Within DFT-PBE, iodine on the tellurium site in ordered ZnSe₀.₅Te₀.₅ [P3m1] (1 in 9) is found to have a theoretical widest DOS gap near the Fermi level EF of 0.697 eV and a theoretical ε(lowest unoccupied) − ε(highest occupied) of 0.000 eV. In experiments on undoped ZnSe0.5Te0.5 (alloy, F-43m), the band gap is 2.3 eV.
cubic barium titanate [Pm3̄m] was studied in WC, where its mean atomic volume equals 13 Å^3/atom. Experiment gives it a volume of 13.61 Å³/atom (diffraction).
3R-tungsten disulfide [R3m] was studied in DFT-PBEsol, where its theoretical electronic band gap equals 0.9 eV. In the lab, it shows an optical gap of 2.07 eV (3R).
Neutral hydrogen at an interstitial site in ordered AlP₀.₅As₀.₅ [P3m1] (36-atom cell) was studied in DFT-PBE (remark: doubtful), where its cell spin magnetic moment equals 0.498 Bohr magnetons and its maximum atom-resolved spin moment equals 0.091 Bohr magnetons.
Within DFT-r2SCAN, Hf3TiN2 [Cc] is found to have a DOS within ~0.4 eV of EF of 0.416 states/eV per atom.
Phosphorus on the sulfur site (site 2 of 3) in ordered ZrSnS₂.₅Se₁.₅ [Cm] (1 in 10) was studied in DFT-r2SCAN, where its energy of substitution equals 2.6 eV.
The (112̄0) surface plane of B₂NP [R3m] (7.2 Å film) was studied in optB88-vdW (remark: doubtful: it includes the strain energy of another functional's geometry), where its surface energy σ equals 0.7 J/m².
Within SCAN, a 2D sheet of chromium(III) chloride (CrCl₃) is found to have a net magnetization of 0.8 Bohr magnetons per atom.